Simulation summary

| Formula | Space group | Case | lab value | Method | Remark | Result |
|---|---|---|---|---|---|---|
| Ti3Sn | Pm-3m | +1.6% biaxial strain in the (001) plane | - | HSE06 | - | lowest ω_opt(Γ) (< 0 if imaginary) 104.9 1/cm |
| tetragonal CuZnAl₄ | I4₁/amd | - | - | HSE06 | - | mean density of states in a window of roughly ±0.4 eV centred on EF 0.224 states/eV per atom |
| tetragonal Ag₂CdZrO₄ | I4̄ | - | - | r2SCAN | - | heat of formation -1.6 eV/atom |
| tetragonal In₄PAs₂Sb | P4̄2m | - | - | r²SCAN0 | doubtful: the run may have ended in a false, metastable or unconverged electronic or spin state | theoretical bandgap energy 0.2 eV |
| delafossite PdCoO₂ | - | at a pressure of 2.5 GPa | PdCoO2 (delafossite, R-3m) at ambient pressure: band gap 0 eV (metallic, no gap) | HISS | - | theoretical bandgap energy 0.0 eV |
| orthorhombic K₂NaLiSSe | Pmm2 | (100) biaxial strain, ε = +0.5% | - | HSE06 | - | theoretical bandgap energy 3.5 eV |
| hexagonal RbAgTe | P6₃/mmc | - | - | r2SCAN | - | directional harmonic mean hole mass ⟨1/mh*⟩⁻¹ 0.181 m₀ |
| Ba2AuP | R-3m | - | - | r²SCAN+D4 | - | theoretical bandgap energy 0.9 eV |
| cubic CsRbKBi | F4̄3m | - | - | PET-MAD-S 1.6+D3(BJ) (machine-learned potential) | - | compression modulus 14 GPa |
| rhombohedral MgCN₂ | R3̄m | -1% [0001] uniaxial strain | - | LDA | - | theoretical minimum direct energy gap 4.450 eV |
| rhombohedral Li₃NbS₃Te | R3m | - | - | r2SCAN | without LO-TO splitting | ω_max(Γ) 477 1/cm |
| SrTa2S4O2 | C2 | - | - | r2SCAN | doubtful: the cell and its end members may not have kept one structure | enthalpy of mixing ΔH_mix from the P3̄1m end members SrTa₂O₆ and SrTa₂S₆ -3.453 meV atom⁻¹ |
| orthorhombic WRu₃N₄ | Pmm2 | - | - | MACE-MPA-0 (machine-learned potential) | without LO-TO splitting | ω_max(Γ) 567 1/cm |
| Rh3P3I5F | P31m | - | - | LDA | doubtful; without LO-TO splitting | ω_max(Γ) 436 1/cm |
| cubic Cu₃BiS₄ | P4̄3m | - | - | HSE06 | - | heat of formation -0.2 eV/atom |
| monoclinic PbNb₂O₆ | C2/m | (001) biaxial strain, ε = -3% | unstrained PbNb2O6 (R3m): volume 13.62 Å³/atom (diffraction) | HSE06 | - | atomic volume 14 Å³ per atom |
| tetragonal WPtAu | P4/nmm | - | - | r2SCAN | - | theoretical bandgap energy 0.0 eV |
| orthorhombic Zr₃MoCN₃ | Amm2 | - | - | PET-MAD-S 1.6 (machine-learned potential) | - | compression modulus 227 GPa |
| rhombohedral KIrS₂ | R3m | +3% [0001] uniaxial strain | - | GW (G₀W₀@HSE06) | - | theoretical bandgap energy 2.5 eV |
| trigonal NbV₅ | P3̄m1 | - | - | PET-MAD-S 1.6 (machine-learned potential) | - | atomic volume 14 Å³ per atom |
| tetragonal AlSb | P4₂/mnm | in the unit cell of GaSb | unstrained AlSb (F-43m): highest zone-centre phonon 319 cm⁻¹ (infrared reststrahlen reflectivity) | r2SCAN | without LO-TO splitting | ω_max(Γ) 338 1/cm |
| hexagonal InCu | P6₃/mmc | at a pressure of 10 GPa | - | SOGGA | - | lowest ω_opt(Γ) (< 0 if imaginary) 129.3 1/cm |
| tetragonal Na₂AlGaS₄ | I4̄ | - | - | PET-OMat-S (machine-learned potential) | - | atomic volume 23 Å³ per atom |
| hexagonal LiBa₂AgSb₂ | P6̄m2 | - | - | PBEsol | - | electron effective mass 0.30 m₀ |